Simulation summary

| compound | symmetry | system | method | ionization energy [eV] | experimental value |
|---|---|---|---|---|---|
| beta-MgCl2 | P-3m1 | sheet, 3 layers | LDA | 8.22 | - |
| GaAlP2 | - | (11-20) film, about 8 Å thick ({110} on the underlying cubic axes), with Sb for the outermost P | PBEsol | 4.22 | - |
| monoclinic In2AlP2As(010) | Cm, #8 | 4.1-Å-thick slab | PBE+D3 | 5.39 | - |
| rhombohedral Sb2Se2Te | R-3m, #166 | atomically thin sheet, 2 monolayers | r2SCAN+D4 | 5.18 | - |
| AlN(10-10) | - | 8.1-Å-thick slab | LDA | 5.93 | AlN (P63mc): ionisation energy = 9.5 eV (air-exposed epitaxial film, unchanged after sputter and anneal, synchrotron ARUPS) |
| monoclinic GeSn2N4(010) | P21/m, #11 | 6.6-Å-thick slab | vdW-DF-cx | 5.72 | - |
| orthorhombic ZnGeN2(010) | Pna21, #33 | 6.5-Å-thick slab | PBE | 5.95 | - |
| monoclinic Ga4Al2Sb3As3(010) | Cm, #8 | 6.3-Å-thick slab | PBE | 4.69 | - |
| rutile SnO2(100) | - | 4.8-Å-thick slab | r2SCAN | 8.43 | SnO2 (P42/mnm): ionisation energy = 8.6 eV |
| trigonal Mg3ICl5 | P31m, #157 | atomically thin sheet, 1 monolayer | rev-vdW-DF2 | 7.34 | - |
| α-SnSe | Pnma | sheet, 2 layers | HSE06 | 4.74 | SnSe (orthorhombic (GeS-type, Pnma)): ionisation energy = 4.92 eV ((100) face, XPS secondary cut-off) |
| RbGeCl3 | P21/m | (100) surface, 16.4 Å film | PBE+D3(BJ) | 5.68 | - |
| monoclinic InSe | - | atomically thin sheet, 2 monolayers | r2SCAN+D3(BJ) | 5.65 | - |
| MgZn2Te3 | - | (100)-oriented film, t_film ≈ 11 Å, surface ∥ parent {110}_cubic, outermost Te → S | r2SCAN+D3(BJ) | 5.63 | - |
| MoSe2 | - | P atom occupying a Se lattice site in a sheet, 7.14% P doping | PBEsol | 5.30 | - |
| monoclinic SnGeSe4 | C2/m, #12 | atomically thin sheet, 2 monolayers | r2SCAN | 6.02 | - |